Computed values

orthorhombic ZnHg2Te3 (Imm2), under uniaxial strain of +3% in the [010] direction by DFT (PBE) -> longest Te bond length in the first coordination shell 2.907 angstrom, mean lateral strain ε_lat -0.914 %
WTiO4 (P-421m), +4.5% biaxial strain in the (001) plane by DFT (PBEsol) (remark: doubtful) -> strain energy 51.08 meV atom⁻¹
hexagonal indium mononitride (P6_3/mmc) by rev-vdW-DF2 -> bulk modulus B_0 155 GPa; vs lab value: InN (wurtzite, P63mc): bulk modulus 140 GPa (X-ray)
cubic BST 50/50 (Fm-3m), +1.5% [110]/[001] shear strain by PET-OMAD-S (machine-learned potential) -> strain energy 1.012 meV atom⁻¹, shear stress component 1.772 GPa
rhombohedral NbTaLi2O6 (R-3), -3% equibiaxial strain in (0001) by MACE-MPA-0 (machine-learned potential) -> strain energy 16.35 meV atom⁻¹, average in-plane normal stress (+ tensile, − compressive) -8.218 GPa
rhombohedral Al7Te10 (R32), +0.5% equibiaxial strain in (10-10) by HSE06@PBE -> computed E_g (direct) 2.212 eV
orthorhombic CoMnF4 (Cmmm), under uniaxial strain of -0.8% in the [100] direction by MACE-MPA-0 (machine-learned potential) -> average volume per atom 13.3 Å^3/atom
MoWSe4, two-dimensional (2D) nanosheet, biaxial strain ε_∥ = +3% by DFT (LDA) -> ionisation energy 5.49 eV
monoclinic ZrGeSiO6 (P2) by DFT (PBEsol) -> formation enthalpy -2.43 eV/atom
fluorite-type cobalt disilicide (Fm-3m), +1.6% equibiaxial strain in (001) by DFT (r2SCAN) (remark: without LO-TO splitting) -> ω_max(Γ) 358 cm⁻¹
orthorhombic tridymite (silicon(IV) oxide) (C222_1), -1% equibiaxial strain in (001) by non-SCC DFTB (tight binding) -> average volume per atom 13.6 Å^3/atom; vs lab value: unstrained SiO2 (C2221): volume 15.08 Å³/atom (diffraction)
tetragonal Ga2AlP3 (I-4m2) by DFT (PBEsol) (remark: without LO-TO splitting) -> ω_max(Γ) 445 cm⁻¹
cubic Co2Mo (Fd-3m) by DFT (PBEsol) -> cell length a 6.546 angstrom, ρ 10.13 g/cm^3, mean NN distance 2.447 angstrom, shortest Mo–X distance (X in the first shell) 2.714 angstrom, longest Mo bond length in the first coordination shell 2.834 angstrom
rock-salt yttrium monoselenide (Fm-3m), -1.2% equibiaxial strain in (001) by DFT (LDA) (remark: without LO-TO splitting) -> ω_max(Γ) 238 cm⁻¹
CoCu2 (P-3m1), at 4 GPa by SevenNet-0 (machine-learned potential) -> average volume per atom 11.1 Å^3/atom
hexagonal MoNbS4 (P-6m2), under uniaxial strain of -1% in the [11-20] direction by GFN1-xTB (tight binding) -> density of states within about 0.2 eV of the Fermi energy 0.735 states/eV per atom, strain energy 0.552 meV atom⁻¹, uniaxial stress (tension positive) -1.202 GPa
cubic BiLa4Sb3 (Pm-3m), under uniaxial strain of -1.5% in the [001] direction by DFT (r2SCAN) -> ρ 6.645 g/cm^3, mean NN distance 3.244 angstrom, shortest Bi–X distance (X in the first shell) 3.244 angstrom, longest Bi bond length in the first coordination shell 3.299 angstrom, mean lateral strain ε_lat 0.174 %
cubic Fe2AlSi (Fm-3m) by PET-OMat-S (machine-learned potential) -> polycrystalline shear modulus in the Voigt-Reuss-Hill approximation 113.5 GPa, E_Hill 287.6 GPa, C11 330.0 GPa, C12 144.0 GPa, C44 129.7 GPa, Poisson's ratio from the Hill-averaged bulk and shear moduli 0.267
KF (Fm-3m) by HSE06@PBE -> computed VBM–CBM gap 8.06 eV; vs lab value: band gap 10.7 eV (rocksalt)
orthorhombic ZnSiPSb (Pmm2) by PET-OMat-S (machine-learned potential) (remark: without LO-TO splitting) -> ω_max(Γ) 389 cm⁻¹
rhombohedral AlInZn3O6 (R3m) by MACE-MPA-0+D3(BJ) (machine-learned potential) -> average volume per atom 12.1 Å^3/atom
tetragonal Ni6CoPt (P4/mmm) by PET-OMat-S (machine-learned potential) -> average volume per atom 11.5 Å^3/atom
orthorhombic CrInO3 (Pna2_1) by MACE-MPA-0 (machine-learned potential) -> average volume per atom 11.1 Å^3/atom
Er6Ni16Al7 (Fm-3m) by DFT (PBE) -> cell length a 11.95 angstrom
monoclinic NiCo2PtB4 (Pm), cell parameters taken from FeCo2NiB4 by DFT (PBEsol) -> density of states within about 0.2 eV of the Fermi energy 0.476 states/eV per atom
rhombohedral Sn2Cu3Pd3 (R-3m), under 4 GPa by PET-MAD-S 1.6 (machine-learned potential) -> average volume per atom 14.6 Å^3/atom
orthorhombic HfSi2O6 (C222), +3.6% [100]/[010] shear strain by PET-OMat-S (machine-learned potential) -> strain energy 1.519 meV atom⁻¹, shear stress component 0.860 GPa
tetragonal MoWO6 (P4mm), under 4.5 GPa by DFT (PBE) -> cell length a 5.303 angstrom, ρ 5.598 g/cm^3, mean NN distance 1.818 angstrom, longest W bond length in the first coordination shell 1.901 angstrom, dilatation ΔV/V -3.521 %
trigonal NiPtSi3 (P3m1) by DFT (PBE) (remark: doubtful: it includes the strain energy of another functional's geometry) -> formation enthalpy -0.25 eV/atom
InBN2 (P-6m2) by rev-vdW-DF2 -> formation enthalpy 1.05 eV/atom
orthorhombic sodium borofluoride, +1% equibiaxial strain in (100) by SevenNet-0+D3(BJ) (machine-learned potential) -> average volume per atom 12.1 Å^3/atom; vs lab value: unstrained NaBF4 (Cmcm): volume 12.11 Å³/atom (diffraction)
trigonal CrMoW2N4 (P3m1) by SevenNet-0 (machine-learned potential) -> C11 427.4 GPa, C12 296.1 GPa, C13 238.8 GPa, C33 735.7 GPa, C44 -22.84 GPa